Calculated properties

Formula & Symmetry & Case & Functional & Mean atomic volume [A^3/atom] & lab value \\
\hline
rock-salt InN & Fm-3m & +1.6% uniaxial strain along [001] & rSCAN & 12.7 & unstrained InN (P63mc): volume = 15.39 Å³/atom (diffraction) \\
trigonal ZnS & P3m1 & - & PET-OMat-S (machine-learned potential) & 20.2 & ZnS (10-layer polytype, P63mc): volume = 19.76 Å³/atom (diffraction) \\
orthorhombic Ba$_{2}$LaCu$_{3}$O$_{7}$ & Pmmm & at 7.5 GPa & DFT-PBEsol & 12.8 & - \\
rhombohedral PbOsAs$_{2}$ & R3m & at 4 GPa & PET-OMat-S (machine-learned potential) & 25.2 & - \\
orthorhombic HfZrO$_{4}$ & Cmmm & at 12 GPa & SevenNet-0+D3(BJ) (machine-learned potential) & 12.2 & - \\
monoclinic In$_{4}$AsSb$_{2}$P & Pm & - & DFT-PBE & 32.2 & - \\
trigonal FeI$_{2}$ & P$\bar{3}$m1 & +2% uniaxial strain along [11-20] & rev-vdW-DF2 & 30.3 & - \\
tetragonal Sr$_{2}$Ni$_{2}$O$_{5}$ & P4/mmm & - & SevenNet-l3i5 (machine-learned potential) & 12.8 & - \\
CsGdGeSe4 & P212121 & - & PBE+U & 33.0 & - \\
tetragonal Ni$_{2}$Cu$_{3}$Al$_{3}$ & P4mm & - & PET-OMat-S (machine-learned potential) & 12.6 & - \\
triclinic Na$_{7}$LiB$_{4}$O$_{10}$ & P1 & +1% biaxial strain in the (001) plane & DFT-PBE & 11.7 & - \\
trigonal MgCd$_{3}$Zn$_{4}$O$_{8}$ & P3m1 & +1.5% biaxial strain in the (0001) plane & CHGNet 0.3.0 (machine-learned potential) & 14.3 & - \\